LaPd2Ga3 (P6/mmm): theory against experiment

Lattice constant c. Measurements give 4.276 Å (diffraction). Calculations give 4.264 Å with DFT-PBEsol and 4.305 Å with DFT-r2SCAN.

Volume. Experiment gives 18.29 Å³/atom (diffraction). Calculations give 17.92 Å³/atom with DFT-PBEsol, 18.33 Å³/atom with DFT-r2SCAN, 18.9 Å³/atom with CHGNet 0.3.0 (machine-learned potential), 19.99 Å³/atom with BLYP, 19.41 Å³/atom with LAK, 17.89 Å³/atom with OFR2, 18.11 Å³/atom with r²SCAN+rVV10, 18.84 Å³/atom with PET-OMat-S (machine-learned potential), 18.43 Å³/atom with DFT-HSE06, 18.86 Å³/atom with DFT-PBE and 19 Å³/atom with MACE-MPA-0 (machine-learned potential).

Lattice constant a. Measurements give 5.444 Å (diffraction). Calculations give 5.393 Å with DFT-PBEsol and 5.431 Å with DFT-r2SCAN.